| Formula | Space group | System | Method | Remark | Result | experimental value |
|---|---|---|---|---|---|---|
| Ca2P2O7 | C2/m | - | LDA | - | direction-averaged optical dielectric constant 2.798; zero-frequency electronic refractive index (directional average) 1.673 | Ca2P2O7 (phase not stated): refractive index 1.585 (at 589 nm) |
| W2TiMoSe8 | Pmm2 | - | r2SCAN+rVV10 | - | lowest zone-centre optic mode frequency (negative when imaginary) 22.10 cm⁻¹ | - |
| Nb2O2IBr3 | P1 | +3% uniaxial strain along [010], other dimensions held | LDA | - | theoretical minimum direct energy gap 0.763 eV | - |
| TiPtPd | P4/nmm | - | HSE06 | - | near-Fermi-level density of states (DOS, window half-width ≈ 0.2 eV) 0.402 states/eV per atom | - |
| 1T-TaSe2 | - | - | sX-LDA | - | volume 20.9 Å³ per atom | TaSe2 (P63/mmc): volume 21.75 Å³/atom (diffraction) |
| ZnPt2ScLa | I-4m2 | - | HSEsol | - | volume 20.3 Å³ per atom | - |
| InTlCaCl4 | Cm | - | PBEsol | - | direction-averaged optical dielectric constant 3.866; zero-frequency electronic refractive index (directional average) 1.966 | - |
| AlBSb2 | P-4m2 | - | PBEsol | - | volume 23.0 Å³ per atom | - |
| chalcopyrite InCuSe2 | I-42d | +0.8% biaxial strain in the (110) plane | PBEsol | without LO-TO splitting | ω_max(Γ) 208 cm⁻¹ | unstrained InCuSe2 (I-42d): highest zone-centre phonon 212 cm⁻¹ (unpolarised far-infrared reflectivity) |
| Al3PAs2 | P3m1 | +2.4% biaxial strain in the (0001) plane | HSE06 | - | theoretical electronic band gap 2.03 eV | - |
| NiIrWMo | Fmmm | - | r2SCAN+rVV10 | - | volume 13.9 Å³ per atom | - |
| Mo3TiB4 | Pmm2 | on the lattice of TiNb3B4 | optB86b-vdW | - | near-Fermi-level density of states (DOS, window half-width ≈ 0.2 eV) 0.441 states/eV per atom | - |
| Hg2ZnAu6Pt3 | Cmm2 | -2% biaxial strain in the (100) plane | r2SCAN | doubtful | strain energy per atom 4.771 meV/atom | - |
| Cd2KRbCl4Br2 | I4/mmm | - | HSE06 | - | enthalpy of formation -1.51 eV atom⁻¹ | - |
| PdSe2F | C222_1 | - | PBEsol | without LO-TO splitting | ω_max(Γ) 311 cm⁻¹ | - |
| In5PAsSb3 | R3m | - | PBEsol | - | near-Fermi-level density of states (DOS, window half-width ≈ 0.2 eV) 0.051 states/eV per atom; polycrystalline shear modulus in the Voigt-Reuss-Hill approximation 22.11 GPa; Hill-averaged Young's modulus 57.50 GPa; elastic modulus C11 80.55 GPa; elastic modulus C12 33.76 GPa; elastic modulus C13 28.35 GPa | - |
| La3Zn2 | I4/mmm | - | LDA | - | near-Fermi-level density of states (DOS, window half-width ≈ 0.2 eV) 0.901 states/eV per atom | - |
| OsCs2O2F4 | C2/m | +2.4% uniaxial strain along [001], other dimensions held | PBEsol | - | lowest zone-centre optic mode frequency (negative when imaginary) 46.68 cm⁻¹ | - |
| SnSrO3 | Cmcm | - | r2SCAN | - | volume 13.3 Å³ per atom | SnSrO3 (Pnma): volume 13.07 Å³/atom (diffraction) |
| InAuAgBS4 | I-4 | - | PBEsol | - | enthalpy of formation -0.30 eV atom⁻¹ | - |
| ordered W0.4Mo0.6C | P-6m2 | - | r2SCAN | - | volume 10.4 Å³ per atom | - |
| CsAuZrF6 | C2 | on the lattice of CsInZrF6 | SCAN0 | - | theoretical minimum direct energy gap 4.568 eV | - |
| TiPtNi2 | Cmcm | - | PBEsol | - | enthalpy of formation -0.68 eV atom⁻¹ | - |
| WMo3 | C2/m | - | PBEsol | - | volume 15.4 Å³ per atom | - |